Computed values

| formula | space group | case | lab value | theory | remark | result |
|---|---|---|---|---|---|---|
| rhombohedral Li₂TiI₆ | R-3 | - | - | DFT-LDA | - | calculated smallest direct gap 0.820 eV |
| hexagonal Sr₂Ag₂PAs | P-6m2 | - | - | r2SCAN meta-GGA | - | calculated smallest direct gap 0.316 eV |
| trigonal HfSi₂C₃ | P3m1 | - | - | DD-RSH-CAM | - | calculated smallest direct gap 1.862 eV |
| tetragonal SnSi₉ | I-4 | - | - | r2SCAN meta-GGA | - | calculated smallest direct gap 1.414 eV |
| ZrSe2 | R-3m | - | ZrSe2 (P-3m1): smallest direct gap = 1.61 eV | SCAN | - | calculated smallest direct gap 1.407 eV |
| orthorhombic Ga₃BNAs₃ | Pmm2 | - | - | HSE06 hybrid DFT | - | calculated smallest direct gap 0.158 eV |
| trigonal Pb₂MgS₃ | P-3m1 | - | - | DD-r2SCANH | - | calculated smallest direct gap 1.669 eV |
| monoclinic AlB₂N₃ | Cm | -2% uniaxial strain along [100] | - | rev-vdW-DF2 | - | calculated smallest direct gap 3.320 eV |
| γ-InSe | R3m | -1% uniaxial strain along [1-100] | unstrained InSe (rhombohedral, R3m): smallest direct gap = 1.35 eV | GW (G0W0 from HSE06) | - | calculated smallest direct gap 1.655 eV |
| half-Heusler TiPdGe | - | -1.5% biaxial strain in the (110) plane | - | revPBE0 | - | calculated smallest direct gap 2.603 eV; energy relative to the unstrained cell 6.255 meV/atom; mean in-plane stress, positive in tension -4.163 GPa |
| Ag2BaSrSb2 | P-4m2 | on the lattice of Na2BaSrSb2 | - | DD-r2SCANH | - | calculated smallest direct gap 0.891 eV |
| orthorhombic GaAl₄PAs₄ | Imm2 | at 1.5 GPa | - | DD-RSH-CAM | - | calculated smallest direct gap 2.409 eV |
| CsIn4I5 | I4/m | - | - | vdW-DF3-opt2 | - | calculated smallest direct gap 1.791 eV |
| CsKH2S2 | Pm | -2% biaxial strain in the (100) plane | - | HISS | - | calculated smallest direct gap 4.661 eV |
| TiPdPb | F-43m | on the lattice of TiPdSn | - | r2SCANh | - | calculated smallest direct gap 1.698 eV |
| cubic HfNH | F-43m | - | - | AM05 | - | calculated smallest direct gap 2.132 eV |
| monoclinic PbCd₃Se₂S₂ | C2 | +4.5% shear strain between [001] and [010] | - | MS-B86bl | - | calculated smallest direct gap 2.159 eV |
| monoclinic HgN₂ | C2/m | - | - | HISS | - | calculated smallest direct gap 1.746 eV |
| orthorhombic Ca₂ThS₄ | Cmmm | -4.5% uniaxial strain along [001], other dimensions held | - | PBE0+SOC | - | calculated smallest direct gap 4.043 eV |
| Li2SiS3 | Cmc21 | at 4 GPa | - | DFT-LDA | - | calculated smallest direct gap 3.099 eV |
| rhombohedral K₂PbSe₂O₈ | R-3m | -0.8% biaxial strain in the (11-20) plane | - | TPSSh | - | calculated smallest direct gap 5.280 eV |
| monoclinic RbAuSeTe₂ | C2/c | - | - | HSE06 hybrid DFT | - | calculated smallest direct gap 1.353 eV |
| orthorhombic Mg₂SO | Cmmm | - | - | PBE0 | - | calculated smallest direct gap 3.998 eV |
| InTaF6 | R-3m | - | - | r2SCAN meta-GGA | - | calculated smallest direct gap 4.120 eV |
| stannite Cu₂CdSnSe₄ | I-42m | - | band gap = 0.9 eV (stannite, 298 K) | HLE17 | - | calculated smallest direct gap 0.278 eV |
| LiCa2AgBr6 | R3 | +3% uniaxial strain along [1-100] | - | HSE06 hybrid DFT | - | calculated smallest direct gap 4.539 eV; energy relative to the unstrained cell 1.770 meV/atom; uniaxial stress, positive in tension 0.639 GPa |
| tetragonal SnGeS₄ | I-4 | +3% biaxial strain in the (100) plane | - | HSE06 hybrid DFT | - | calculated smallest direct gap 3.300 eV |
| monoclinic Rb₂HOCl | P2₁/m | - | - | r2SCAN+D3(BJ)-ATM | - | calculated smallest direct gap 4.318 eV |
| 4H-GaSe | - | +2% uniaxial strain along [11-20] | GaSe (P63mc): band gap = 3.0 eV (film, 2 layers, 77 K, scanning tunnelling spectroscopy) | RS-DDH | - | calculated smallest direct gap 1.687 eV |
| monoclinic CdZn₂SeTeS | Cm | - | - | DD-RSH-CAM | - | calculated smallest direct gap 1.852 eV |
| tetragonal Pb₃Sn₂SeTe₄ | I4mm | - | - | DFT-LDA | doubtful: the gap is so narrow that the bands may be crossed or inverted | calculated smallest direct gap 0.089 eV |
| ramsdellite TiO2 | Pnma | at 5 GPa | TiO2 (anatase, I41/amd) at ambient pressure: smallest direct gap = 3.98 eV (experiment quoted from earlier work) | HSE06 hybrid DFT | - | calculated smallest direct gap 4.383 eV |